DFT results

Calculations on Ag8SF6 (R-3, #148) (under biaxial strain of +0.5% in the (10-10) plane) with HSE06 hybrid DFT yield a calculated smallest direct gap of 1.304 eV.
With r2SCAN meta-GGA, we obtain for Li2AgPO4 (I-42m, #121) a mean lattice thermal conductivity at 300 K of 4.276 W/(m K), a lattice thermal conductivity across the c axis at 300 K of 4.713 W/(m K), a lattice thermal conductivity along the c axis at 300 K of 3.401 W/(m K) and a mean lattice thermal conductivity at 300 K with a single isotope of each element of 4.311 W/(m K).
With DFT (PBEsol), we obtain for BaAu (R-3m, #166) a formation energy of -0.6 eV per atom.
With r2SCAN meta-GGA, we obtain for Ti2B (R3m, #160) a calculated band gap of 0.0 eV.
Calculations on Fe6ZnGe (P4/mmm, #123) (under biaxial strain of +0.8% in the (001) plane) with r2SCAN meta-GGA yield a lattice constant a of 3.670 Å, a lattice constant c of 7.171 Å, a density of 8.134 g/cm³, a mean distance to the nearest neighbour of 2.562 Å, a shortest distance from Ge to its first shell of neighbours of 2.571 Å and a longest distance from Ge to its first shell of neighbours of 2.595 Å.
Calculations on RbCsI2O6 (Pm, #6) with SevenNet-0 (machine-learned potential) (remark: without LO-TO splitting) yield a highest zone-center phonon of 778 cm⁻¹.
Calculations on Ga2AlN3 (P3m1, #156) (ε = +3% along [0001], all other strain components zero) with DFT (PBEsol) yield an energy relative to the unstrained cell of 12.00 meV/atom and a uniaxial stress, positive in tension of 11.54 GPa.
Calculations on Rb2ZrCl4Br2 (I4/m) with r2SCAN meta-GGA (remark: doubtful) yield an electron effective mass of 2.14 electron masses.
Experimentally, BaO (Fm-3m) at ambient pressure has a highest zone-centre phonon of 146 cm⁻¹ (infrared TO mode). With r2SCAN meta-GGA, we obtain for B1 BaO (pressurized to 8 GPa) (remark: without LO-TO splitting) a highest zone-center phonon of 148 cm⁻¹.
Calculations on Ti4Zr (I4/m, #87) with HISS (remark: without LO-TO splitting) yield a highest zone-center phonon of 245 cm⁻¹.
With HSEsol, we obtain for ZrRuRhGa (F-43m, #216) (sheared by +1.12% between the [110] and [001] axes) a calculated band gap of 0.0 eV.
Calculations on Au4GeBi2S (I4/mmm, #139) with r²SCAN+D3(BJ)-ATM yield a density of states within about 0.2 eV of the Fermi level of 0.366 states/eV per atom.